When InNi3 (Pm-3m, no. 221) is calculated with DFT-PBE, the D(E) averaged from about 0.2 eV below to about 0.2 eV above EF is 1.009 states/eV per atom, the average electron speed at the Fermi level is 2.311 10⁵ m/s, the spin polarization near the Fermi level is -53.00 % and the highest spin moment of any atom is 0.249 μB.

When an ultrathin sheet of WVS2Se2 (uniaxially strained in-plane by +1%, normal to a shortest lattice vector) is calculated with DFT-PBE, the D(E) averaged from about 0.2 eV below to about 0.2 eV above EF is 0.558 states/eV per atom.

When Al2Ag2Sr (I4/mmm, no. 139) (in the SrAg2Sn2 lattice) is calculated with revPBE, the D(E) averaged from about 0.2 eV below to about 0.2 eV above EF is 0.661 states/eV per atom.

In experiments on Co (Fm-3m), the Young's modulus is 199.7 GPa (β (fcc), 298 K) and the C11 is 225 GPa (298 K). In experiments on Co (ε, hexagonal, P63/mmc), the shear modulus is 76 GPa. We ran DFT-PBEsol on beta-Co and found that its D(E) averaged from about 0.2 eV below to about 0.2 eV above EF is 1.139 states/eV per atom, its average electron speed at the Fermi level is 3.754 10⁵ m/s, its spin polarization near the Fermi level is -74.18 %, its VRH shear modulus G is 114.6 GPa, its E_VRH is 296.8 GPa and its elastic constant C11 is 331.5 GPa.